Computed values

HSE06@PBE predicts that BaCaF4 (R-3m) (on the lattice of SrCaF4) has a theoretical Eg^dir of 9.298 eV.
As measured, unstrained RbI (Fm-3m) has a band gap of 6.2 eV (at an uncertain temperature). DFT (PBE) predicts that B2 rubidium iodide ((001) plane strained biaxially by -2%) has a theoretical Eg^dir of 3.626 eV.
GW (G₀W₀@PBE) predicts that tetragonal hafnium zirconate (P-4m2, no. 115) has a theoretical Eg^dir of 5.930 eV.
r2SCANh gives monoclinic magnesium mercury selenide (MgHg3Se4) (Pm, no. 6) a theoretical Eg^dir of 0.648 eV.
DFT (PBE) gives Rb3Na2Br5 (I4/mmm) (+1.5% biaxial strain in the (001) plane) a theoretical Eg^dir of 3.769 eV.
HSE06@PBE gives YBiIn2O6 (P-3m1) a theoretical Eg^dir of 3.696 eV.
GLLB-SC predicts that orthorhombic Ba2OI2 (Cmmm, no. 65) (uniaxial strain ε = +1% along [010]) has a theoretical Eg^dir of 4.992 eV.
HSE06@PBE predicts that orthorhombic dilithium trisulfide (Cmc21, no. 36) has a theoretical Eg^dir of 3.027 eV.
In the lab, CsBr (Pm-3m) shows a band gap of 7.3 eV. PW91 gives CsCl-type CsBr (Pm-3m) a theoretical Eg^dir of 4.296 eV.
DFT (PBEsol) predicts that orthorhombic GeSc2Se2Te2 (Pmm2, no. 25) (remark: doubtful: the gap is so narrow that the bands may be crossed or inverted) has a theoretical Eg^dir of 0.323 eV.
PBE0@PBE predicts that InAl2As3 (P3m1) has a theoretical Eg^dir of 2.249 eV.
When Ga0.5In0.5P (alloy, F-43m) is measured, the band gap is 1.85 eV (direct). HSE06+D3(BJ) predicts that trigonal indium gallium phosphide (InGaP2) (P3m1, no. 156) has a theoretical Eg^dir of 1.505 eV.
hybrid DFT (HSE06) gives ScInAl2O6 (R3) (-2% biaxial strain in the (11-20) plane) a theoretical Eg^dir of 5.205 eV.
When GaP (F-43m) is measured, the smallest direct gap is 2.77 eV (298 K, spectroscopic ellipsometry). DFT (r2SCAN) predicts that gallium monophosphide has a theoretical Eg^dir of 2.402 eV.
HSE06@PBE predicts that hexagonal tungsten molybdenum selenide (W3MoSe8) (P-6m2, no. 187) ((0001) plane strained biaxially by -3%) has a theoretical Eg^dir of 2.118 eV.
PW91 predicts that monoclinic scandium aluminum nitride (Sc7AlN8) (P2/m, no. 10) has a theoretical Eg^dir of 0.148 eV.
As measured, SrCl2 (Fm-3m) has a band gap of 7.5 eV. DFT (LDA) predicts that orthorhombic strontium dichloride (Pnnm, no. 58) has a theoretical Eg^dir of 4.987 eV.
Experimentally, Si3N4 (Fd-3m) has a band gap of 4.85 eV (powder, soft X-ray emission and absorption). PBE0@PBE gives willemite-II trisilicon tetranitride a theoretical Eg^dir of 6.376 eV.
revTPSS gives monoclinic yttrium scandium gallium nitride (Y6ScGaN8) (C2/m, no. 12) a theoretical Eg^dir of 0.564 eV.
Experiment gives HfO2 (monoclinic, P21/c) a smallest direct gap of 5.61 eV (powder, 300 K, diffuse reflectance). hybrid DFT (HSE06) predicts that cubic HfO2 (Fm-3m) has a theoretical Eg^dir of 5.431 eV.
HSE06@PBE gives a nanosheet of germanium(II) selenide a theoretical Eg^dir of 1.262 eV.
HSE06@PBE predicts that Li2NbBiO6 (R-3) (+1.5% biaxial strain in the (0001) plane) has a theoretical Eg^dir of 2.860 eV.
DFT (PBE) gives GaAl2B3N6 (Cm) (+3% uniaxial strain along [100], other dimensions held) a theoretical Eg^dir of 3.867 eV.
rev-vdW-DF2 predicts that trigonal YAlB2N4 (P3m1, no. 156) has a theoretical Eg^dir of 0.924 eV.